{"compound": "ordered GaTe₀.₅Se₀.₅", "space_group": "#160", "system": "atomically thin sheet, 2 layers", "method": "PBE+D3(BJ)", "remark": "doubtful", "conduction band minimum below the vacuum level [eV]": 3.87}
{"compound": "wurtzite boron nitride(112̄0) surface", "system": "3.8 Å film", "method": "DFT-PBE", "conduction band minimum below the vacuum level [eV]": 4.03, "experiment": "BN (cubic, F-43m): electron affinity = -0.3 eV"}
{"compound": "In₃Se₂S", "space_group": "#8", "system": "atomically thin sheet, 1 layer", "method": "HSE06@PBE", "remark": "doubtful", "conduction band minimum below the vacuum level [eV]": 4.06}
{"compound": "chromium(III) oxychloride (CrOCl)", "system": "substitutional Sn impurity at the Cr site (Sn_Cr) in a sheet, 1 in 8", "method": "DFT-PBEsol", "remark": "doubtful", "conduction band minimum below the vacuum level [eV]": 5.00}
{"compound": "BiSb3Te6", "space_group": "Pm", "system": "sheet, 1 layer", "method": "DFT (LDA)", "conduction band minimum below the vacuum level [eV]": 4.48}
{"compound": "ordered In₀.₅Ga₀.₅Se", "space_group": "#8", "system": "atomically thin sheet, 2 layers", "method": "DFT (LDA)", "remark": "doubtful", "conduction band minimum below the vacuum level [eV]": 4.17}
{"compound": "Ga₂NAs(112̄0) surface", "space_group": "#156", "system": "5.4 Å film", "method": "DFT-PBEsol", "conduction band minimum below the vacuum level [eV]": 4.53}
{"compound": "monoclinic AlNbO4", "space_group": "C2/m", "system": "(100) surface, 11.6 Å film", "method": "DFT-PBE", "conduction band minimum below the vacuum level [eV]": 4.46}
{"compound": "rutile chromium dioxide(0 0 1) surface", "space_group": "#136", "system": "5.8 Å film", "method": "DFT-PBE", "conduction band minimum below the vacuum level [eV]": 5.70}
{"compound": "Hf₂LaKO₆(1 0 0) surface", "space_group": "#44", "system": "8.8 Å film", "method": "HSEsol", "remark": "doubtful: the cells may differ in a second way, such as a distortion that only some of them made, so their differences needn't come from the stated change", "conduction band minimum below the vacuum level [eV]": 1.97}
{"compound": "orthorhombic silver indium sulfide(0 1 0) surface", "system": "8.2 Å film", "method": "r2SCAN+rVV10", "conduction band minimum below the vacuum level [eV]": 4.48}
{"compound": "GaBP₂(1 0 0) surface", "space_group": "#115", "system": "15.8 Å film", "method": "r2SCAN+rVV10", "conduction band minimum below the vacuum level [eV]": 4.65}
{"compound": "ordered In₀.₈Ga₀.₂As(112̄0) surface", "space_group": "#160", "system": "4.2 Å film", "method": "DFT (r2SCAN)", "conduction band minimum below the vacuum level [eV]": 3.53}
{"compound": "2H epsilon-gallium selenide", "system": "atomically thin sheet, 3 layers", "method": "HSE06@PBE", "conduction band minimum below the vacuum level [eV]": 3.70, "experiment": "GaSe (phase not stated): electron affinity = 3.35 eV"}
{"compound": "ordered Sn₀.₅Ge₀.₅(1 0 0) surface", "space_group": "#53", "system": "8.6 Å film, hydrogen-capped", "method": "DFT (r2SCAN)", "conduction band minimum below the vacuum level [eV]": 3.76}
{"compound": "ordered Sb₂Se₁.₅Te₁.₅", "system": "substitutional S impurity at the Se site (S_Se) (6-fold site) in a sheet, 1 in 6", "method": "revTPSS", "conduction band minimum below the vacuum level [eV]": 4.61}
{"compound": "gamma-TaNO(1 0 0) surface", "system": "12.4 Å film", "method": "HSE06@PBE", "conduction band minimum below the vacuum level [eV]": 4.04}
{"compound": "rubidium auride (RbAu)", "space_group": "#221", "system": "(1 1 0) surface plane, 14.8 Å film", "method": "HSE06@PBE", "conduction band minimum below the vacuum level [eV]": 2.76}
{"compound": "gallium(II) sulfide (GaS)", "space_group": "#160", "system": "atomically thin sheet, 2 layers", "method": "DFT (LDA)", "conduction band minimum below the vacuum level [eV]": 4.17}
{"compound": "BiSnSbTe₄", "space_group": "#160", "system": "atomically thin sheet, 1 layer", "method": "DFT (LDA)", "conduction band minimum below the vacuum level [eV]": 4.53}
{"compound": "zinc-blende gallium arsenide(1 1 0) surface", "space_group": "#216", "system": "16.1 Å film", "method": "PBE+D3(BJ)", "conduction band minimum below the vacuum level [eV]": 4.01, "experiment": "electron affinity = 4.07 eV (single crystal, (110) face, photoelectric threshold minus gap)"}
{"compound": "Cr₃InO₄Cl₄", "space_group": "#25", "system": "atomically thin sheet, 1 layer", "method": "LDA+U", "remark": "doubtful", "conduction band minimum below the vacuum level [eV]": 5.13}
{"compound": "HfZr2Se6", "space_group": "R-3", "system": "sheet, 3 layers", "method": "DFT-PBE", "conduction band minimum below the vacuum level [eV]": 5.21}
{"compound": "ordered Sn₀.₅Ge₀.₅F₂", "space_group": "#4", "system": "atomically thin sheet, 1 layer", "method": "r2SCAN+rVV10+SOC", "conduction band minimum below the vacuum level [eV]": 2.41}
{"compound": "TiSiC2", "space_group": "P3m1", "system": "(11-20) surface, 6.4 Å film", "method": "hybrid DFT (HSE06)", "conduction band minimum below the vacuum level [eV]": 3.25}
{"compound": "sphalerite zinc selenide(1 1 0) surface", "system": "8.0 Å film", "method": "PBEsol+D3(BJ)", "conduction band minimum below the vacuum level [eV]": 3.73, "experiment": "electron affinity = 4.12 eV ((110) face, photoemission ionisation energy minus band gap)"}
{"compound": "ZnGeN2", "space_group": "R3m", "system": "(11-20) surface, 4.8 Å film", "method": "DFT-PBE", "conduction band minimum below the vacuum level [eV]": 5.02}
{"compound": "1T-HfS2", "space_group": "P-3m1", "system": "sheet, 3 layers", "method": "r2SCAN+rVV10", "conduction band minimum below the vacuum level [eV]": 5.23}
{"compound": "ordered Sc₀.₄In₀.₂Al₀.₄N(1 0 0) surface", "space_group": "#12", "system": "13.2 Å film", "method": "DFT (LDA)", "conduction band minimum below the vacuum level [eV]": 3.92}
{"compound": "Zn₃Hg₂CdSe₆(0 1 0) surface", "space_group": "#8", "system": "19.0 Å film", "method": "HSE06@PBE", "conduction band minimum below the vacuum level [eV]": 4.68}
{"compound": "thortveitite-type indium disilicate(1 1 0) surface", "system": "5.2 Å film", "method": "DFT-PBEsol", "conduction band minimum below the vacuum level [eV]": 5.16}
{"compound": "CdKSb(1 0 0) surface", "space_group": "#129", "system": "11.9 Å film", "method": "DFT (LDA)", "conduction band minimum below the vacuum level [eV]": 3.46}